crystal, symmetry, system, functional, remark, top optical phonon [cm-1], observed
CN, No. 58, +0.5% uniaxial strain along [010], B3LYP, without LO-TO splitting, 1358, "unstrained CN (Pbca): highest zone-centre phonon 2340 cm⁻¹ (20 K, Raman spectroscopy)"
BaBi2O4, No. 12, -, HSE06+D3(BJ), without LO-TO splitting, 685, -
zinc-blende BP, No. 216, -1% biaxial strain in the (110) plane, DFT-r2SCAN, without LO-TO splitting, 841, "unstrained BP (zinc blende, F-43m): highest zone-centre phonon 794 cm⁻¹ (300 K, Raman scattering)"
AuCoSi2Sr2, No. 115, -, DFT-PBEsol, not the ground state; without LO-TO splitting, 341, -
Na2In2S3Se, C2, on the lattice of Ag2In2S3Se, DFT-r2SCAN, without LO-TO splitting, 351, -
BiCuPb, No. 216, at 3 GPa, DFT-r2SCAN, without LO-TO splitting, 109, -
Ru4Ti, No. 87, -, PET-MAD-S 1.6 (machine-learned potential), without LO-TO splitting, 234, -
CuMg3Rh2, No. 123, -, PET-OMAD-S (machine-learned potential), without LO-TO splitting, 334, -
Ba3OSi, No. 74, -, DFT-PBEsol, without LO-TO splitting, 310, -
CsNa2NbO4, No. 121, -3% biaxial strain in the (001) plane, vdW-DF3-opt2, without LO-TO splitting, 800, -
Na4H2O2BrCl, Pm, -2% uniaxial strain along [010], DFT-PBEsol, without LO-TO splitting, 3616, -
LiO4PZn, No. 82, -0.5% uniaxial strain along [100], DFT-PBEsol, without LO-TO splitting, 1002, -
GeNa2S3SeZn, No. 8, -, DFT-PBEsol, without LO-TO splitting, 377, -
HgMoO4, No. 15, -1.2% biaxial strain in the (100) plane, DFT-PBEsol, without LO-TO splitting, 907, -
Bi2CdGe, No. 122, -, DFT (LDA), without LO-TO splitting, 189, -
Co4N, Pm-3m, -, DFT-PBEsol, without LO-TO splitting, 648, -
BeCd3O4, No. 121, -, DFT-r2SCAN, without LO-TO splitting, 643, -
C49-Si2Ti, -, +1% biaxial strain in the (100) plane, DFT-PBEsol, without LO-TO splitting, 458, -
Bi3F4O4Sb, No. 8, -, rVV10, without LO-TO splitting, 556, -
Pt2Mo-type MoNi2, -, -, DFT-HSE06, without LO-TO splitting, 264, -
BeCd2Te4Zn, No. 160, -, DFT-PBEsol, without LO-TO splitting, 462, -
B2 CoFe, Pm-3m, -2.4% biaxial strain in the (110) plane, DFT-PBEsol, without LO-TO splitting, 285, -
Mg2O3Sr, No. 71, -, DFT-r2SCAN, without LO-TO splitting, 568, -
CdAl3N, Pm-3m, -, DFT-r2SCAN, without LO-TO splitting, 402, -